DFT results

Within r²SCAN, SnGa5Ba5 [P-6m2] (biaxially strained by +3.6% in the (0001) plane) is found to have a lattice constant a of 6.213 Å, a lattice constant c of 10.62 Å, a density of 5.398 g/cm³, a mean distance to the nearest neighbour of 3.117 Å, a shortest distance from Ba to its first shell of neighbours of 3.473 Å and a longest distance from Ba to its first shell of neighbours of 4.365 Å. When unstrained SnGa5Ba5 (P-6m2) is measured, a = 5.995, c = 10.86 Å (diffraction).
Ni3Co4Ag [P3m1] (biaxially strained by -2.25% in the (0001) plane) was studied in PBEsol, where its lattice constant a equals 2.464 Å, its lattice constant c equals 16.58 Å, its density equals 9.897 g/cm³, its mean distance to the nearest neighbour equals 2.439 Å, its shortest distance from Ag to its first shell of neighbours equals 2.464 Å and its longest distance from Ag to its first shell of neighbours equals 2.740 Å.
Ru3NbO8 [C2/m] (20 GPa) was studied in r²SCAN, where its lattice constant a equals 8.597 Å, its lattice constant b equals 6.020 Å, its lattice constant c equals 4.658 Å, its density equals 7.221 g/cm³, its mean distance to the nearest neighbour equals 1.923 Å and its shortest distance from Nb to its first shell of neighbours equals 1.941 Å.
Within r²SCAN+D3(BJ), C6H5N3OS [P21] is found to have a lattice constant a of 7.750 Å, a lattice constant c of 11.41 Å, a density of 1.702 g/cm³, a mean distance to the nearest neighbour of 1.220 Å, a β of the conventional cell of 97.49 ° and a shortest distance from S to its first shell of neighbours of 1.635 Å.
Sn4Ag2Au [C2/m] (biaxially strained by -1.5% in the (001) plane) was studied in r²SCAN, where its lattice constant a equals 13.03 Å, its lattice constant b equals 4.364 Å, its lattice constant c equals 5.934 Å, its density equals 9.102 g/cm³, its mean distance to the nearest neighbour equals 2.810 Å and its shortest distance from Au to its first shell of neighbours equals 2.773 Å.
Hf3SSe3Te2 [Cm] (biaxially strained by +0.8% in the (100) plane) was studied in r²SCAN+D3(BJ), where its lattice constant a equals 14.19 Å, its lattice constant b equals 3.836 Å, its lattice constant c equals 9.388 Å, its density equals 7.252 g/cm³, its mean distance to the nearest neighbour equals 2.662 Å and its shortest distance from S to its first shell of neighbours equals 2.516 Å.
MnV5B8 [C2] was studied in PBEsol, where its lattice constant a equals 4.191 Å, its lattice constant b equals 13.07 Å, its lattice constant c equals 4.191 Å, its density equals 5.731 g/cm³, its mean distance to the nearest neighbour equals 1.936 Å and its β of the conventional cell equals 90.56 °.
Within r²SCAN, Ga5InAg [P4/mmm] (biaxially strained by -1.2% in the (110) plane) is found to have a lattice constant a of 4.099 Å, a lattice constant c of 8.208 Å, a density of 6.883 g/cm³, a mean distance to the nearest neighbour of 2.863 Å, a shortest distance from Ag to its first shell of neighbours of 2.852 Å and a longest distance from Ag to its first shell of neighbours of 2.944 Å.
TaNbIr6 [P-6m2] (+4.5% biaxial strain in the (0001) plane) was studied in r²SCAN, where its lattice constant a equals 5.799 Å, its lattice constant c equals 4.349 Å, its density equals 18.71 g/cm³, its mean distance to the nearest neighbour equals 2.738 Å, its shortest distance from Ir to its first shell of neighbours equals 2.731 Å and its longest distance from Ir to its first shell of neighbours equals 2.941 Å.
ordered Mg0.2Cd0.8Se0.2Te0.8 [R3m] was studied in r²SCAN, where its lattice constant a equals 4.570 Å, its lattice constant c equals 55.88 Å, its density equals 5.241 g/cm³ and its mean distance to the nearest neighbour equals 2.773 Å.
ScSmSi [I4/mmm] was studied in PBEsol, where its lattice constant a equals 4.241 Å, its lattice constant c equals 15.68 Å, its density equals 5.264 g/cm³ and its mean distance to the nearest neighbour equals 2.938 Å. Experimentally, ScSmSi (I4/mmm) has a = 4.255, c = 15.56 Å (diffraction).
Within HSE06, PdCsO6Br [P312] (biaxially strained by +0.75% in the (11-20) plane) is found to have a lattice constant a of 5.004 Å, a lattice constant c of 6.888 Å, a density of 4.643 g/cm³, a mean distance to the nearest neighbour of 1.949 Å, a shortest distance from Pd to its first shell of neighbours of 1.977 Å and a longest distance from Pd to its first shell of neighbours of 1.984 Å.
Ga4Al2PSb5 [P3m1] was studied in r²SCAN, where its lattice constant a equals 4.252 Å, its lattice constant c equals 21.07 Å, its density equals 4.897 g/cm³ and its mean distance to the nearest neighbour equals 2.581 Å.
orthorhombic CsPbBr3 [Pnma] was studied in r²SCAN, where its lattice constant a equals 9.848 Å, its lattice constant b equals 4.610 Å, its lattice constant c equals 16.95 Å, its density equals 5.006 g/cm³ and its mean distance to the nearest neighbour equals 3.117 Å. In the lab, it shows a = 5.874 Å (perovskite, on the paper's own axes) and a density of 4.86 g/cm³ (orthorhombic).
InAuNi4 [C2/m] (5 GPa) was studied in r²SCAN, where its lattice constant a equals 8.520 Å, its lattice constant b equals 3.481 Å, its lattice constant c equals 5.441 Å, its density equals 11.86 g/cm³, its mean distance to the nearest neighbour equals 2.534 Å and its shortest distance from Au to its first shell of neighbours equals 2.607 Å.
Within PBEsol, Ba2HfO4 [I4/mmm] (-1% biaxial strain in the (110) plane) is found to have a lattice constant a of 4.130 Å, a lattice constant c of 13.20 Å, a density of 7.629 g/cm³, a mean distance to the nearest neighbour of 2.215 Å, a shortest distance from O to its first shell of neighbours of 2.065 Å and a longest distance from O to its first shell of neighbours of 2.082 Å.
VAu4 [C2/m] (-2.4% biaxial strain in the (001) plane) was studied in PBEsol, where its lattice constant a equals 8.851 Å, its lattice constant b equals 3.879 Å, its lattice constant c equals 6.458 Å, its density equals 17.27 g/cm³, its mean distance to the nearest neighbour equals 2.762 Å and its shortest distance from V to its first shell of neighbours equals 2.761 Å.
Al2CuIr [Cmme] (3 GPa) was studied in r²SCAN, where its lattice constant a equals 5.048 Å, its lattice constant b equals 8.015 Å, its lattice constant c equals 5.176 Å, its density equals 9.824 g/cm³, its mean distance to the nearest neighbour equals 2.531 Å and its shortest distance from Ir to its first shell of neighbours equals 2.545 Å. When Al2CuIr (Cmme) is measured, a = 5.065 Å (X-ray powder diffraction, on the paper's own axes).
SrPd2SnP [I4mm] was studied in r²SCAN, where its lattice constant a equals 4.455 Å, its lattice constant c equals 10.40 Å, its density equals 7.242 g/cm³, its mean distance to the nearest neighbour equals 2.668 Å, its shortest distance from Sn to its first shell of neighbours equals 2.659 Å and its longest distance from Sn to its first shell of neighbours equals 2.676 Å.
Zr2Hf3N4 [C2/m] (5 GPa) was studied in r²SCAN, where its lattice constant a equals 10.52 Å, its lattice constant b equals 3.178 Å, its lattice constant c equals 7.868 Å, its density equals 11.18 g/cm³, its mean distance to the nearest neighbour equals 2.214 Å and its shortest distance from Hf to its first shell of neighbours equals 2.198 Å.
Within r²SCAN, BiInPd3Ni [P3m1] is found to have a lattice constant a of 4.580 Å, a lattice constant c of 5.608 Å, a density of 11.44 g/cm³ and a mean distance to the nearest neighbour of 2.692 Å.
Within r²SCAN, SnBaS3 [Pm-3m] (12 GPa) is found to have a lattice constant a of 4.814 Å, a density of 5.242 g/cm³ and a mean distance to the nearest neighbour of 2.607 Å. When SnBaS3 (monoclinic) at ambient pressure is measured, the density is 4.14 g/cm³ (experimental).
Within r²SCAN, Ga2ZnCuRh4 [P4/mmm] (P4/mmm site ordering, fraction of unlike pairs = 33%) is found to have a lattice constant a of 4.220 Å, a lattice constant c of 5.965 Å, a density of 10.63 g/cm³ and a mean distance to the nearest neighbour of 2.577 Å.
C10H6As4S4 [Fmmm] was studied in r²SCAN+D3(BJ) (remark: doubtful), where its lattice constant a equals 7.013 Å, its lattice constant b equals 10.80 Å and its lattice constant c equals 20.85 Å.